At the PBE level, ordered Ga0.5Al0.5Sb (P-4m2, #115) (under uniaxial strain of +2% in the [110] direction) shows a lowest optical phonon frequency at Γ (imaginary shown as negative) of 59.12 cm^-1. According to PW91, NbZrMo2Si8 (Amm2, #38) (remark: doubtful: it includes the strain energy of another functional's geometry) has a heat of formation of -0.27 eV per atom. According to PBE, LiGaTaP3 (Ama2, #40) (remark: doubtful: it includes the strain energy of another functional's geometry) has a heat of formation of -0.32 eV per atom. According to LDA, a sheet of SnSe has a mean 2D Young's modulus of 40.95 N/m. At the LDA level, RhCu (Pm-3m, #221) (at 12 GPa) shows a D(E) averaged from about 0.2 eV below to about 0.2 eV above E_F of 1.833 states/eV per atom, a Fermi-surface average of v_F of 2.892 10⁵ m/s and a ΔH relative to Cmmm of -2.610 meV/atom. At the PBEsol level, WZrS4 (C2, #5) (remark: doubtful: it includes the strain energy of another functional's geometry) shows a heat of formation of -0.69 eV per atom. At the GLLB-SC level, anatase-type SnO2 shows a theoretical smallest valence-to-conduction band gap at the same k-point of 4.232 eV. As measured, SnO2 (tetragonal, P42/mnm) has a band gap of 3.6 eV. At the PBE+D3(BJ) level, SnSSe (P6_3mc, #186) ((0001)-plane biaxial strain: +0.8%) (remark: doubtful) shows an ε_s of 18.8. At the PET-OMat-S (machine-learned potential) level, a freestanding sheet of TaS2 (biaxially strained in plane by +2%) (remark: without LO-TO splitting) shows a top zone-centre optical mode of 387 cm^-1. At the LDA level, LaAl6 (Pm-3m, #221) shows a lowest optical phonon frequency at Γ (imaginary shown as negative) of -103.2 cm^-1. At the PET-OMat-S (machine-learned potential) level, Heusler Co2MnSi (Fm-3m) shows a bulk elastic modulus of 209 GPa. At the PET-OMAD-S (machine-learned potential) level, MgPd6Au (P4/mmm, #123) shows an arithmetic mean of the Voigt and Reuss shear moduli of 47.05 GPa, a modulus of elasticity (Hill average) of 128.9 GPa, an elastic constant C11 of 194.4 GPa, an elastic constant C12 of 151.3 GPa, an elastic constant C13 of 149.4 GPa and an elastic constant C33 of 194.3 GPa. At the revTPSS level, hexagonal close-packed Ni (ferromagnetic (0001) planes stacked antiferromagnetically) shows a largest atomic spin magnetic moment of 0.306 μB. In the lab, Ni (Fm-3m) shows an ordered moment of 0.62 μB (for Ni, neutron scattering). According to MACE-MPA-0 (machine-learned potential), ordered Si0.5Ge0.25Sn0.25 (P-4m2, #115) (uniaxial ε_[001] = -3%, ε_⊥ = 0) (remark: without LO-TO splitting) has a top zone-centre optical mode of 332 cm^-1. At the TPSS level, CaAl2Pb2 (P-3m1, #164) shows a D(E) averaged from about 0.2 eV below to about 0.2 eV above E_F of 0.193 states/eV per atom. According to PBE+U, GdYNi7 (R-3m, #166) has a largest atomic spin magnetic moment of 6.930 μB. According to optB86b-vdW, Ir2TlPb2 (P-3m1, #164) (remark: doubtful: it includes the strain energy of another functional's geometry) has a heat of formation of 0.33 eV per atom. According to PBE, Mg3SSe2 (I-4m2, #119) has a lowest optical phonon frequency at Γ (imaginary shown as negative) of 73.21 cm^-1, an average electronic part of the relative permittivity of 4.451, a directionally averaged long-wavelength refractive index of 2.110 and a refractive index difference n_e − n_o of 0.001. At the HSE06 level, a freestanding sheet of MoSeTe (remark: doubtful) shows an electron affinity of 3.99 eV. According to CHGNet 0.3.0 (machine-learned potential), SnSrFeBiO6 (F-43m, #216) (remark: not the ground state) has a lowest optical phonon frequency at Γ (imaginary shown as negative) of -220.0 cm^-1. At the PBEsol level, ScBi2FeO6 (R3, #146) ((0001)-plane biaxial strain: +1%) shows an a-axis length of 5.700 Å, a lattice parameter c of 13.95 Å, a ρ of 7.802 g cm⁻³, an avg. NN distance r_NN of 2.065 Å, a shortest Bi–X distance (X in the first shell) of 2.279 Å and a d_max from Bi to its first coordination shell of 2.512 Å. At the PET-OMAD-S (machine-learned potential) level, Rb4AgInH8 (Cmmm, #65) shows a bulk elastic modulus of 12 GPa. According to PBE, OsFe3B4 (Pm, #6) (+2% biaxial strain in (001), no Poisson relaxation) has a magnetization M of 0.60 Bohr magnetons per atom. At the LDA level, ZrWN2 (Pmm2, #25) shows a D(E) averaged from about 0.2 eV below to about 0.2 eV above E_F of 0.084 states/eV per atom.